Computed values

Calculations on AlB3P2As2 (space group #156) (+2% biaxial strain in the (0001) plane) with PET-OMat-S (machine-learned potential) (remark: without LO-TO splitting) yield a top optical phonon of 724 cm⁻¹. With r2SCAN+D3(BJ), we obtain for PtAgC4N4 (space group Cmcm) (on the lattice of NiAgC4N4) (remark: without LO-TO splitting) a top optical phonon of 2363 cm⁻¹. Calculations on Ga3InP2As2 (space group #160) with HSE06 hybrid DFT (remark: without LO-TO splitting) yield a top optical phonon of 369 cm⁻¹. With PET-OMat-S (machine-learned potential), we obtain for Mo2Sc4AsTe (space group #65) (remark: doubtful: it relaxed to a cell whose proportions differ from the given one's by over 8%; without LO-TO splitting) a top optical phonon of 276 cm⁻¹. Calculations on GaAl4N2As3 (space group I-4m2) with r2SCAN meta-GGA (remark: without LO-TO splitting) yield a top optical phonon of 567 cm⁻¹. Calculations on MgB2SeS3 (space group Cm) (+2.25% biaxial strain in the (100) plane) with optPBE-vdW (remark: without LO-TO splitting) yield a top optical phonon of 725 cm⁻¹. With r2SCAN meta-GGA, we obtain for Ga3InP3Sb (space group #6) (+2.25% shear strain between [010] and [100]) (remark: without LO-TO splitting) a top optical phonon of 346 cm⁻¹. With r2SCAN meta-GGA, we obtain for ZnHg2MgTe4 (space group #160) (remark: without LO-TO splitting) a top optical phonon of 262 cm⁻¹. Calculations on Mg2SSe (space group #166) (+1% biaxial strain in the (0001) plane, other dimensions held) with DFT (PBEsol) (remark: without LO-TO splitting) yield a top optical phonon of 338 cm⁻¹. Calculations on InNbTi2 (space group #123) with SOGGA11 (remark: without LO-TO splitting) yield a top optical phonon of 241 cm⁻¹. With DFT (PBEsol), we obtain for Bi2Te2Se (space group P21/m) (remark: without LO-TO splitting) a top optical phonon of 154 cm⁻¹. As measured, Bi2Te2Se (R-3m) has a highest zone-centre phonon of 154.7 cm⁻¹ (4 K, Raman scattering). With HISS, we obtain for HfNa2Rb2Te4 (space group #21) (remark: without LO-TO splitting) a top optical phonon of 219 cm⁻¹.